Computed values

According to PET-MAD-S 1.6 (machine-learned potential), Cd2GeSiBi4 [I-4] has a bulk elastic modulus of 41 GPa.

At the PBEsol level, LaHfC [Pmmn] shows a bulk elastic modulus of 48 GPa.

According to PBEsol, triclinic AgBMgO3 [P-1, triclinic] has a bulk elastic modulus of 118 GPa.

At the PET-OMat-S (machine-learned potential) level, hexagonal As2PdTi6 [P-62m, hexagonal] shows a bulk elastic modulus of 133 GPa.

According to HISS, tetragonal Rh2SnY [I4/mmm, tetragonal] has a bulk elastic modulus of 158 GPa.

At the rVV10 level, rhombohedral Ge2S3 [R-3, rhombohedral] shows a bulk elastic modulus of 40 GPa.

At the PBEsol level, trigonal Pt2Sc3 [P-3m1, trigonal] shows a bulk elastic modulus of 118 GPa.

According to EAM (force field), NiAg7 [Fm-3m] has a bulk elastic modulus of 113 GPa.

According to PET-OMAD-S (machine-learned potential), hexagonal Na3Sb [P6_3/mmc, hexagonal] has a bulk elastic modulus of 19 GPa.

According to PBEsol, rhombohedral CuInSe2 [R3m, rhombohedral] has a bulk elastic modulus of 60 GPa. As measured, CuInSe2 (I-42d) has a bulk modulus of 75 GPa.

At the PBEsol level, rhombohedral Cd3Hg2Se7Zn2 [R3m, rhombohedral] shows a bulk elastic modulus of 54 GPa.

At the PET-MAD-S 1.6 (machine-learned potential) level, tetragonal KRb3Se2 [P-4m2, tetragonal] shows a bulk elastic modulus of 15 GPa.

According to HSE06, cubic AuBiSn [F-43m, cubic] has a bulk elastic modulus of 70 GPa.

According to PET-OMAD-S+D3(BJ) (machine-learned potential), BiSbSe2Te [Cm] has a bulk elastic modulus of 48 GPa. In the lab, BiSbSe2Te (alloy, R-3m) shows a bulk modulus of 46.5 GPa (high-pressure X-ray diffraction).

At the PBEsol level, cubic AsB4P3 [P-43m, cubic] shows a bulk elastic modulus of 162 GPa.

At the PET-OMat-S (machine-learned potential) level, GeNb2GaSb2 [P-4m2] shows a bulk elastic modulus of 113 GPa.